{"compound": "Sc₂FeTl₄Sn₂", "space_group": "I4/mmm", "method": "TM", "remark": "doubtful: the cell isn't fully relaxed", "mean atomic volume [Å3/atom]": 23.3}
{"compound": "Ti2GaC", "space_group": "R3m", "method": "GGA-PBEsol", "mean atomic volume [Å3/atom]": 13.4}
{"compound": "LaMoN₃", "space_group": "P2₁/m", "system": "+1% biaxial strain in the (001) plane", "method": "GAM", "mean atomic volume [Å3/atom]": 17.4}
{"compound": "Mg₂SnSiAs₄", "space_group": "I4̄2m", "method": "PET-MAD-S 1.6 (machine-learned potential)", "mean atomic volume [Å3/atom]": 25.5}
{"compound": "Nb₂MnIr₂NiAl₂", "space_group": "P4̄m2", "method": "r2SCAN meta-GGA", "mean atomic volume [Å3/atom]": 14.2}
{"compound": "Ga₇AlTe₃Se₅", "space_group": "P3m1", "method": "r²SCAN+D3(BJ)", "mean atomic volume [Å3/atom]": 26.7}
{"compound": "TiOsFeAl", "space_group": "F4̄3m", "system": "+3.6% biaxial strain in the (001) plane", "method": "r2SCAN meta-GGA", "remark": "doubtful", "mean atomic volume [Å3/atom]": 13.9}
{"compound": "NbP", "space_group": "Pnma", "method": "HISS", "mean atomic volume [Å3/atom]": 14.8}
{"compound": "Al2NP", "space_group": "R3m", "system": "at 8 GPa", "method": "SCAN", "mean atomic volume [Å3/atom]": 14.1}
{"compound": "KScRu₂O₆", "space_group": "P4/mmm", "system": "at 6 GPa", "method": "GGA-PBEsol", "mean atomic volume [Å3/atom]": 11.0}
{"compound": "BaHfPb2O6", "space_group": "P4mm", "method": "GGA-PBEsol", "mean atomic volume [Å3/atom]": 14.9}
{"compound": "Sr2HgAsSb", "space_group": "Cmc21", "system": "+0.5% biaxial strain in the (001) plane", "method": "PET-OMAD-S (machine-learned potential)", "mean atomic volume [Å3/atom]": 30.3}
{"compound": "CuGaCl₄", "space_group": "I4̄", "method": "r²SCANh", "mean atomic volume [Å3/atom]": 25.0, "observed": "CuGaCl4 (P-42c): volume 24.90 Å³/atom (288 K, diffraction)"}
{"compound": "HgTe", "space_group": "P63/mmc", "method": "r2SCAN meta-GGA", "remark": "doubtful: it relaxed to a cell whose proportions differ from the given one's by over 8%", "mean atomic volume [Å3/atom]": 36.5, "observed": "HgTe (F-43m): volume 33.70 Å³/atom (diffraction)"}
{"compound": "Zr₂CoAs₂", "space_group": "P6₃/mmc", "method": "SevenNet-l3i5 (machine-learned potential)", "mean atomic volume [Å3/atom]": 17.7}
{"compound": "Cu3Ag", "space_group": "Pmmn", "method": "BEEF-vdW", "mean atomic volume [Å3/atom]": 14.0}